Computed values

Q: What does HISS give for anti-B-sesquioxide-type trimagnesium dinitride(100) (film thickness 15.3 Å)?
A: The electron affinity (EA) is 2.8 eV.

Q: What does r2SCAN meta-GGA give for the V_Bi (q = 0) defect in BiNi2Sc5 in #140 (32-atom cell, μ_i = μ_i(pure element))?
A: The formation energy E_f is 3.0 eV.

Q: What does PET-MAD-S 1.6 (machine-learned potential) give for a sheet of Hf4S4Te3Se?
A: The ΔH_f is -1.5 eV per atom.

Q: What does DFT (PBEsol) give for BiTl5Te4(110) in #12 (film thickness 8.8 Å)?
A: The electron affinity (EA) is 3.7 eV.

Task: estimate the vdW-DF-cx result for VTiN2 in #123.
Answer: mean atomic volume 9 Å3/atom

Q: What does r2SCAN meta-GGA give for the V_As (q = 0) defect in BiSc4AsSe2 in #10 (32-atom supercell)?
A: The mean outward relaxation of the nearest neighbours around the defect is 0.177 Å and the maximum displacement of a host atom from its unrelaxed position is 0.215 Å.

Task: estimate the DFT (PBEsol) result for the Mg_Cr defect (12-fold site) in delta-elemental chromium (12.5% Mg doping).
Answer: near-Fermi-level density of states (DOS, window half-width ≈ 0.4 eV) 0.862 states/eV per atom

Q: What does TASK give for the (001) surface of Y6Ru5Ag in Immm (14.3 Å film)?
A: The electron work function is 3.2 eV.

Q: What does mBJ give for Li3BiO4 in P2/c?
A: The calculated widest DOS gap near the Fermi level E_F is 3.257 eV and the calculated energy gap between occupied and unoccupied states is 2.962 eV.

Task: estimate the HSE06 hybrid DFT result for Ir2Ti in #62.
Answer: calculated VBM–CBM gap 0.0 eV

Q: What does GAM give for the Ta_V defect in silver vanadium trioxide in #15 (site fraction 1/8) (remark: doubtful: it includes the strain energy of another functional's geometry)?
A: The substitutional energy is -1.0 eV.

Task: estimate the DFT (PBEsol) result for the V_Zr (q = 0) defect in TaZrHfSi6 in #3 (36-atom supercell).
Answer: near-Fermi-level density of states (DOS, window half-width ≈ 0.4 eV) 0.341 states/eV per atom

Q: What does DFT (PBEsol) give for Os2GdSi2(100) in #139 (film thickness 8.3 Å)?
A: The surface energy is 2.6 J/m².

Task: estimate the DFT (PBEsol) result for the Li_Au defect (12-fold site) in Cu2Au7 in #189 (site fraction 1/21) (remark: doubtful).
Answer: near-Fermi-level density of states (DOS, window half-width ≈ 0.4 eV) 0.307 states/eV per atom

Q: What does HSE12s give for the (001) surface of NiAu2Sn4 in C2/m (11.5 Å film) (remark: doubtful: it includes the strain energy of another functional's geometry)?
A: The surface energy is 0.9 J/m².

Q: What does DFT (PBEsol) give for W3Ta in #71?
A: The mean atomic volume is 16 Å3/atom.

Q: What does DFT (PBEsol) give for CdPb2S3 in #71?
A: The aggregate shear-wave velocity V_S is 1.949 km s⁻¹ and the elastic Debye temperature θ_D is 226.1 K.

Q: What does r2SCAN meta-GGA give for corundum-type In2O3 in R-3c?
A: The mean atomic volume is 13 Å3/atom.
As measured, it has a volume of 12.61 Å³/atom (diffraction).

Q: What does rMS-RPBEl give for a neutral P vacancy (9-fold site) in ScRu6P4 in P-6m2 (33-atom cell, from the pure elements) (remark: doubtful: it includes the strain energy of another functional's geometry)?
A: The formation energy E_f is 5.1 eV.

Task: estimate the r2SCAN meta-GGA result for Ca8Sr4Ba(100) in #12 (film thickness 18.9 Å).
Answer: surface energy 0.5 J/m²

Q: What does rev-vdW-DF2 give for Cu2RuSc8(110) in #12 (film thickness 4.5 Å)?
A: The near-Fermi-level density of states (DOS, window half-width ≈ 0.2 eV) is 1.395 states/eV per atom.

Q: What does PET-OMAD-S (machine-learned potential) give for InScS2 in #166?
A: The elastic constant C44 is 25.83 GPa, the Poisson's ratio (Hill) is 0.264, the polycrystalline longitudinal elastic wave velocity v_l is 4.597 km s⁻¹, the aggregate shear-wave velocity V_S is 2.602 km s⁻¹ and the elastic Debye temperature θ_D is 309.5 K.

Q: What does MACE-MPA-0 (machine-learned potential) give for Ba6PdAg5 in Cmmm?
A: The ΔH_f is -0.3 eV per atom.

Q: What does HISS give for the Cd_Zn defect in zinc aluminate spinel (site fraction 1/8)?
A: The calculated widest DOS gap near the Fermi level E_F is 6.846 eV and the calculated energy gap between occupied and unoccupied states is 6.846 eV.